Experimentally, TiO2 (phase not stated) has a band gap of 3.2 eV (bulk). With GW (G0W0@LDA), we obtain for TiO2 [P42/nmc] a computed band gap of 3.86 eV.
Calculations on Au3Pd [C2/m] with DFT (PBE) yield a computed band gap of 0.00 eV.
With HSE06@PBE, we obtain for Ta2LiNaO6 [Cmmm] a computed band gap of 4.09 eV.
Experiment gives unstrained HfSe2 (P-3m1) a band gap of 1.1 eV. With DFT-LDA, we obtain for 1T-HfSe2 [P-3m1] (-0.75% biaxial strain in the (0001) plane) (remark: doubtful: the gap is so narrow that the bands may be crossed or inverted) a computed band gap of 0.03 eV.
Experimentally, SiC (phase not stated) has a band gap of 2.3 eV (298 K, one of two polymorphs). Calculations on 10H-SiC [P3m1] with HSE06@PBE yield a computed band gap of 2.96 eV.
With HSE06@PBE, we obtain for LaY2LuO6 [P3m1] (+4.5% uniaxial strain along [0001]) a computed band gap of 5.89 eV.
As measured, SnPbO3 (Fd-3m) has a band gap of 2.8 eV (powder, UV-vis diffuse reflectance). With HSEsol, we obtain for cubic perovskite SnPbO3 a computed band gap of 2.50 eV.
Calculations on WSTe [R3m] with GW (G0W0@PBE) yield a computed band gap of 0.76 eV.